| compound | space group | expt. | functional | remark | calculated band gap Eg [eV] |
|---|---|---|---|---|---|
| Li₂CdBr₄ | Pmn2₁ | - | evGW0 | - | 6.28 |
| scheelite-type PbWO4 | I41/a | optical gap = 4.3 eV (exciton peak from polarized reflectivity) | HSE06 | - | 4.31 |
| Ba₂PtTe | R-3m | - | r2SCAN+rVV10 | - | 1.39 |
| RbPbF3 | R3m | - | HSE06 | - | 4.72 |
| ScNiGe | Pnma | - | r2SCAN | - | 0.00 |
| Dy₃Sc₂S₆ | C2/m | - | r2SCAN | 4f levels left out | 0.00 |
| RbScO₂ | P6₃/mmc | - | r2SCAN+rVV10 | - | 3.98 |
| Li₅SbO₅ | C2/m | - | r2SCAN | - | 3.91 |
| Sr₃MgTiN₄ | Pnna | - | HSE06 | - | 2.80 |
| alpha-hafnium nitride iodide | - | - | r2SCAN+rVV10 | - | 2.06 |
| KCu₆Se₆ | Fmmm | - | r2SCAN | - | 0.00 |
| ordered BaZr₀.₅Ti₀.₅O₃ | Fm-3m | BaZr0.5Ti0.5O3 (alloy, Pm-3m): band gap = 3.3 eV (diffuse reflectance) | r2SCAN | - | 2.81 |
| KBaInBr₄ | Cc | - | G0W0 with spin-orbit coupling | - | 5.14 |
| NaGaS₂ | I-42d | - | evGW0 | - | 4.73 |
| NH4CuCl2 | I-4 | - | HSE06 | - | 3.66 |
| Sn₃(BO₃)₂ | R-3c | - | r2SCAN+rVV10 | - | 2.62 |
| Li₃Al₂Nb₃O₁₂ | R-3 | - | HSE06 | - | 3.11 |
| α-zirconium nitride bromide | - | - | r2SCAN+rVV10 | - | 2.20 |
| hexagonal lithium iodide | - | LiI (P63mc): optical gap = 6.12 eV (film, exciton spectrum) | DD-RSH-CAM with spin-orbit coupling | - | 6.65 |
| AcCl₃ (actinium trichloride) | P6₃/m | - | HSE06 | - | 6.36 |
| LiReIr₄Zn₂ | P-6m2 | - | PBE | - | 0.00 |
| Ba₂HgAs₂ | Pmma | - | r2SCAN+rVV10 | - | 0.00 |
| NaYP₂O₇ (sodium yttrium pyrophosphate) | P2₁ | - | r2SCAN | - | 5.92 |
| Li₂PbSnS₄ | I-42m | - | HSE06 | - | 2.89 |
| CsCuMoS₄ | I-4 | - | DD-r2SCANH with spin-orbit coupling | - | 2.64 |
| Li₂Ba₄Cd₃P₆ | Cmcm | - | HSE06 | - | 1.09 |
| InBO₂ | P2₁ | - | r2SCAN+rVV10 | - | 1.67 |
| Ti₂AlN MAX phase | - | band gap = 0 eV (MAX phase, a metal, no gap) | r2SCAN | - | 0.00 |
| LuCuS₂ | R3m | - | HSE06 | - | 2.04 |
| Pd2SCl2 | I41/amd | - | HSE06 | - | 2.06 |
| Sr2BN2Br | R-3m | - | HSE06 | - | 3.59 |
| SiPCl | Pca21 | - | HSE06 | - | 3.64 |